[r2SCAN+U+rVV10] K2Co2O5 (potassium cobalt oxide) in Cmce, orthorhombic: largest atomic moment = 2.79 μB, magnetisation = 0.00 T, lead of parallel spins over the best other order = -517 meV per magnetic atom
[r2SCAN+U] NiPtO3 (nickel platinum oxide) in C2/m, monoclinic: largest atomic moment = 1.70 μB, magnetisation = 0.00 T, lead of parallel spins over the best other order = -19 meV per magnetic atom
[r2SCAN meta-GGA] MnVO3 in Cc: largest atomic moment = 3.35 μB, magnetisation = 0.00 T, lead of parallel spins over the best other order = -14 meV per magnetic atom
[r2SCAN+U] NaFe2Rh3O8 (sodium iron rhodium oxide) in P4332, cubic: largest atomic moment = 3.72 μB, magnetisation = 0.00 T, lead of parallel spins over the best other order = -24 meV per magnetic atom
[r2SCAN meta-GGA] TiNbO3 (titanium niobium oxide) in R-3, rhombohedral (remark: the magnetic order is undecided): largest atomic moment = 0.23 μB, magnetisation = 0.00 T, size of the spin polarisation at Fermi level = 0.00 %, lead of parallel spins over the best other order = -1 meV per magnetic atom
[r2SCAN+U] CaCu2O3 (calcium copper oxide) in Pmma, orthorhombic: largest atomic moment = 0.63 μB, magnetisation = 0.00 T, lead of parallel spins over the best other order = -138.5 meV per magnetic atom; vs experiment: CaCu2O3 (Pmmn): ordered moment 0.2 μB (for Cu)
[r2SCAN+U] Cu2V2O7 (copper(II) pyrovanadate) in Fdd2, orthorhombic: largest atomic moment = 0.71 μB, magnetisation = 0.00 T, lead of parallel spins over the best other order = -3 meV per magnetic atom; vs experiment: ordered moment 0.84 μB (for Cu, 5 K, neutron powder diffraction)
[r2SCAN meta-GGA] Sr2AlRhO6 in P63mc: largest atomic moment = 0.87 μB, magnetisation = 0.19 T, size of the spin polarisation at Fermi level = 100 %, lead of parallel spins over the best other order = 22 meV per magnetic atom
[r2SCAN meta-GGA] La4Al3 intermetallic in I4/mmm, tetragonal (remark: the magnetic order is undecided): largest atomic moment = 0.17 μB, magnetisation = 0.00 T, size of the spin polarisation at Fermi level = 0.00 %, lead of parallel spins over the best other order = -1 meV per magnetic atom
[r2SCAN meta-GGA] Fe2GaAs2 (iron gallium arsenide) in Pm, monoclinic: largest atomic moment = 2.83 μB, magnetisation = 0.00 T, size of the spin polarisation at Fermi level = 0.00 %, lead of parallel spins over the best other order = -16 meV per magnetic atom
[r2SCAN+U] ordered K0.5Na0.5MoO2 in P63/mmc, hexagonal: largest atomic moment = 1.77 μB, magnetisation = 0.00 T, lead of parallel spins over the best other order = -82 meV per magnetic atom
[r2SCAN meta-GGA] KCr3Te3 (potassium chromium telluride) in P63/m, hexagonal: largest atomic moment = 3.47 μB, magnetisation = 0.00 T, lead of parallel spins over the best other order = -257.6 meV per magnetic atom